DFT results

Crystal; Space group; Case; experiment; Theory; Remark; Result
RuIr; R-3m; +1.2% [0001]/[1-100] shear strain; -; r2SCAN; -; calculated band gap 0.00 eV
GeSi5; I-4m2; biaxial ε_∥ = -1%, (110) plane; -; PET-MAD-S 1.6 (machine-learned potential); -; volume 20.3 Å³ per atom
ScInAlN3; P3m1; -; -; MACE-MPA-0+D3(BJ) (machine-learned potential); -; "shear modulus (Hill average) 120.6 GPa; Young's modulus (Hill average) 306.1 GPa; elastic constant C11 400.5 GPa; elastic constant C12 154.5 GPa; elastic constant C13 115.4 GPa; elastic constant C33 420.8 GPa"
Pb3HfZr2O9; P3m1; -; -; SevenNet-l3i5 (machine-learned potential); -; bulk modulus 116 GPa
Cs3AlF6; Fm-3m; -; -; SevenNet-0 (machine-learned potential); -; lowest optical phonon at the zone centre (negative if imaginary) -31.41 cm⁻¹
Ca2Nb2O7; Fd-3m; biaxial ε_∥ = +0.5%, (110) plane; -; MACE-MPA-0+D3(BJ) (machine-learned potential); -; "energy relative to the unstrained cell 0.599 meV/atom; mean in-plane stress, positive in tension 1.438 GPa"
In6P5As; Pm; -; -; PBEsol; -; hole mass (harmonic mean over directions) 0.081 m_e
matlockite-type CaHBr; -; biaxial ε_∥ = -1%, (001) plane; -; PBEsol; -; calculated smallest direct gap 3.829 eV
LaCoO3; Imma; ferromagnetically ordered; -; PBEsol; -; "density of states within about 0.2 eV of the Fermi level 0.760 states/eV per atom; spin polarisation near the Fermi level -68.63 %; largest spin moment on one atom 1.072 μB"
B2 TiRu; -; -; formation enthalpy = -154 kJ/mol, or -0.798 eV per atom (by calorimetry); SevenNet-0 (machine-learned potential); -; formation energy -0.79 eV per atom
TaMoCo6; P-6m2; biaxial ε_∥ = -2.25%, (0001) plane; -; r2SCAN; -; "density of states within about 0.2 eV of the Fermi level 0.891 states/eV per atom; energy relative to the unstrained cell 22.38 meV/atom; mean in-plane stress, positive in tension -14.63 GPa"
Ti2HfCN2; Immm; (100)-plane biaxial strain: -2.4%, cell clamped out of plane; -; PET-OMat-S (machine-learned potential); -; "energy relative to the unstrained cell 23.75 meV/atom; mean in-plane stress, positive in tension -15.79 GPa"
SnSi5; I-4m2; uniaxial strain ∥ [100]: -2.4%; -; PBEsol; -; "lattice constant c 17.06 Å; density 3.284 g/cm³; mean distance to the nearest neighbour 2.389 Å; shortest distance from Sn to its first shell of neighbours 2.532 Å; longest distance from Sn to its first shell of neighbours 2.542 Å; mean transverse strain 0.535 %"
CdF2; P42/mnm; -; CdF2 (Fm-3m): volume = 13.03 Å³/atom (diffraction); PBE; -; volume 16.0 Å³ per atom
SnPtSe2S2; -; nanosheet; -; PBEsol; without LO-TO splitting; highest zone-center phonon frequency 327 cm⁻¹
stishovite (SiO2); P4_2/mnm; -; formation enthalpy = -874.4 kJ/mol (stishovite, 298 K); PBEsol; -; formation energy -2.82 eV per atom
Ta3CrSe8; -; sheet; -; LDA; -; formation energy -0.67 eV per atom
hexagonal InN; -; biaxial ε_∥ = -1.5%, (10-10) plane; unstrained InN (P63mc): volume = 15.39 Å³/atom (diffraction); PBE; -; volume 15.7 Å³ per atom
SrSnTi2O6; P4mm; -; -; PBEsol; -; formation energy -2.81 eV per atom
Pb7S4Se3; R-3m; +0.75% uniaxial strain along [0001]; -; PBE; -; calculated smallest direct gap 0.476 eV
HfGeO4; P-42_1m; -; -; PBEsol; -; elastic Debye temperature 568.7 K
Ni3GaBi; P-6m2; -; -; r2SCAN+rVV10; doubtful: it includes the strain energy of another functional's geometry; formation energy 0.10 eV per atom
ordered Ge2.5Si0.5N4; F-43m; biaxial ε_∥ = -1%, (001) plane; -; PBE; -; volume 9.8 Å³ per atom
InGaO3 II; -; biaxial ε_∥ = -1.5%, (11-20) plane; unstrained InGaO3 (β-Ga2O3 type, C2/m): band gap = 3.3 eV (approximate); HSE06@PBE; -; calculated smallest direct gap 3.749 eV
MnPdPt2; P4mm; -; -; MACE-MPA-0 (machine-learned potential); -; volume 15.2 Å³ per atom
ScAlSiO; R-3m; -; -; LAK; -; calculated band gap 0.00 eV
TiAlN2; R3m; -; -; PET-MAD-S 1.6 (machine-learned potential); -; formation energy -1.51 eV per atom
In4PAs3; Cmm2; +3.6% biaxial strain in the (100) plane; -; PBE; without LO-TO splitting; highest zone-center phonon frequency 272 cm⁻¹
MnAlO3; P-1; -; -; LDA; -; net magnetic moment 0.00 μB per atom
R8 Si; R-3; -; Si (diamond, Fd-3m): band gap = 1.14 eV (298 K); TPSS; -; calculated band gap 0.00 eV
MgCuPCl; R3m; -; -; PBE+D3(BJ); -; volume 18.8 Å³ per atom
HfZrO4; Pmmn; +2% uniaxial strain along [010]; -; BLYP; -; "energy relative to the unstrained cell 2.529 meV/atom; uniaxial stress, positive in tension 3.565 GPa"